First-principles data

* hexagonal Co₃Ni [P6̄m2, No. 187], -0.5% (0001) biaxial strain: GGA-PBEsol net spin moment 1.4 μB per atom
* tetragonal Sc₄FeCo [P4/mmm, No. 123]: BEEF-vdW average volume per atom 19 A^3/atom
* tetragonal Ba₂Ag₄InSi₃ [P4̄m2, No. 115]: DFT-LDA enthalpy of formation -0.3 eV per atom
* monoclinic MgZnHg₄S₂Se₄ [Cm, No. 8]: PET-OMat-S (machine-learned potential) lowest q = 0 optical phonon frequency ν_opt (minus sign if imaginary) 22.94 cm^-1
* rhombohedral Hg₅Cd₂Te₇ [R3̄m, No. 166]: r2SCAN meta-GGA density of states within about 0.4 eV of the Fermi energy 0.466 states/eV per atom
* tetragonal WP [I4₁/amd, No. 141]: MACE-MPA-0 (machine-learned potential) average volume per atom 15 A^3/atom [experiment: WP (Pnma): volume = 14.39 Å³/atom (diffraction)]
* CO2 [P42/mnm], at 2 GPa: evGW0@r2SCAN calculated E_gap 10.9 eV
* trigonal Ti₉Mn₃CN₂ [P3̄m1, No. 164]: r2SCAN meta-GGA enthalpy of formation -0.8 eV per atom